Computed values

Mo3InSe3 [P63/m], +3% uniaxial strain along [11-20] by PET-OMat-S (machine-learned potential) -> V/N 23.2 Å³ per atom
Y$_{4}$BiAsO$_{4}$ [C2/m, #12], -3% uniaxial strain along [010] by vdW-DF -> V/N 20.0 Å³ per atom
Cd3Mn2Te5 [R-3m], spins ferromagnetic by RPBE -> V/N 28.2 Å³ per atom
Pb$_{2}$ZrGeO$_{6}$ [Amm2, #38] by PBE -> V/N 14.3 Å³ per atom
In$_{2}$GaSb$_{3}$ [P3m1, #156], +2% biaxial strain in the (0001) plane by MACE-MPA-0 (machine-learned potential) -> V/N 35.0 Å³ per atom
PdNiGeSi [Pmn2$_{1}$, #31] by PBEsol -> V/N 13.9 Å³ per atom
IrSb3 [Im-3], -1.6% uniaxial strain along [111] by PBEsol -> V/N 24.8 Å³ per atom; vs experiment: unstrained IrSb3 (Im-3): volume 24.73 Å³/atom (diffraction)
GeS$_{2}$ [P6$_{2}$22, #180] by PBEsol -> V/N 28.7 Å³ per atom; vs experiment: GeS2 (I-42d): volume 22.88 Å³/atom (diffraction)